First-principles data

Crystal  Symmetry  System  experimental value  Functional  Remark  Result
MgCd3Te4  P-4m2  -  -  HSE06  -  calculated band gap 1.88 eV
ZrCu2  Cmcm, no. 63  -  -  LAK  doubtful: it includes the strain energy of another functional's geometry  formation energy 0.02 eV per atom
K4Na3AgO4  I-42m, no. 121  -  -  WC  -  energy of mixing from KNaO and KAgO in the P4/nmm structure -1.783 meV/atom
aluminium nitride  Fm-3m, no. 225  biaxial ε_∥ = -1.5%, (111) plane  AlN (F-43m): smallest direct gap = 5.93 eV (film, spectroscopic ellipsometry)  r²SCANh  -  calculated smallest direct gap 7.719 eV
YGa4AlN6  P3m1, no. 156  -  -  SevenNet-l3i5 (machine-learned potential)  -  volume 12.6 Å³ per atom
RaSnCl6  R-3, no. 148  -  -  rev-vdW-DF2  -  hole mass (harmonic mean over directions) 2.011 m_e
GaScInN3  P2/m, no. 10  -  -  MACE-MPA-0 (machine-learned potential)  -  bulk modulus 177 GPa
ScZr2N3  P-3m1, no. 164  -  -  r2SCAN  -  volume 11.8 Å³ per atom
Rb2ThPbSeS3  Pm, no. 6  -  -  PBEsol  doubtful  hole mass (harmonic mean over directions) 0.584 m_e
ordered Cd0.5Hg0.25Zn0.25Te  Cm, no. 8  -  -  PET-OMat-S (machine-learned potential)  without LO-TO splitting  highest zone-center phonon frequency 160 cm⁻¹
CuCNSe  R3m, no. 160  lattice fixed to that of CuCNS  -  SCAN  -  calculated band gap 1.89 eV
half-Heusler titanium cobalt antimonide  -  biaxial ε_∥ = -0.75%, (001) plane  -  PBEsol  -  density 7.790 g/cm³; mean distance to the nearest neighbour 2.511 Å; shortest distance from Ti to its first shell of neighbours 2.511 Å; longest distance from Ti to its first shell of neighbours 2.511 Å; strain normal to the (001) plane 0.495 %
Ru2As3Bi  Pm, no. 6  -  -  LDA  -  density of states within about 0.4 eV of the Fermi level 0.255 states/eV per atom
Be4Si3CN8  C2  -1.2% uniaxial strain along [001]  -  PBEsol  -  energy relative to the unstrained cell 1.768 meV/atom; uniaxial stress, positive in tension -5.894 GPa
NiCoO2  R-3m, no. 166  biaxial ε_∥ = +2.4%, (0001) plane  -  MACE-MPA-0 (machine-learned potential)  -  lowest optical phonon at the zone centre (negative if imaginary) 132.6 cm⁻¹
Li2TlAsTe4  I-42m, no. 121  -  -  HSE06  -  density 5.280 g/cm³; mean distance to the nearest neighbour 2.743 Å; lattice constant a 7.504 Å; lattice constant c 8.978 Å; mean distance from the Te site to its first shell of neighbours 2.562 Å
Rb4HICl2  Cmmm  -  -  MACE-MPA-0 (machine-learned potential)  -  volume 37.3 Å³ per atom
BeO  P42/mnm  -0.5% uniaxial strain along [001]  unstrained BeO (P42/mnm): volume = 6.97 Å³/atom (diffraction)  r2SCAN  -  volume 7.1 Å³ per atom
CaZnO2  P3_121, no. 152  -  -  BEEF-vdW  -  formation energy -2.20 eV per atom
ordered Sn0.5Si0.5HfO4  Immm, no. 71  -  -  TM  -  formation energy -2.88 eV per atom
Hf3PtS3Se5  P3m1, no. 156  -  -  r²SCAN+rVV10  -  lattice constant a 3.687 Å; lattice constant c 23.63 Å; density 7.291 g/cm³; mean distance to the nearest neighbour 2.569 Å; shortest distance from Se to its first shell of neighbours 2.494 Å; longest distance from Se to its first shell of neighbours 2.670 Å
Mg2NiAu3  R-3m, no. 166  -  -  HSE06  without LO-TO splitting  highest zone-center phonon frequency 274 cm⁻¹
Be5Ti  P6/mmm  -  -  PET-OMAD-S (machine-learned potential)  -  formation energy -0.20 eV per atom
ordered Ga0.5Al0.5As0.75Sb0.25  Cmm2, no. 35  +3% axial strain in the [010] direction  -  PBEsol  -  energy relative to the unstrained cell 6.300 meV/atom; uniaxial stress, positive in tension 2.737 GPa
CsAsTe2  R3m, no. 160  -  -  LDA  -  calculated band gap 0.80 eV
LiTaIrAl  F-43m, no. 216  under an applied pressure of 4 GPa  -  r2SCAN  -  volume 14.1 Å³ per atom
MgSnPSb  I2_12_12_1, no. 24  -  -  r2SCAN  -  density 4.177 g/cm³; mean distance to the nearest neighbour 2.625 Å; lattice constant a 6.114 Å; lattice constant b 6.284 Å; lattice constant c 12.24 Å; mean distance from the Sb site to its 4 nearest neighbours 2.790 Å
Al3PAs2  I-4m2, no. 119  -  -  SG4  -  static dielectric constant 11.3
MgTiZr2C  P4/mmm, no. 123  -  -  MS-B86bl  -  volume 18.1 Å³ per atom
ordered Ca0.5Sr1.5Zn  P4mm, no. 99  lattice fixed to that of BaSr3Zn2  -  PBEsol  -  calculated band gap 0.00 eV
TlCdRhI6  P312, no. 149  -  -  r2SCAN  -  volume 39.5 Å³ per atom
La6Sn3O2  I4/mmm, no. 139  -  -  LDA  doubtful: it includes the strain energy of another functional's geometry  formation energy -1.63 eV per atom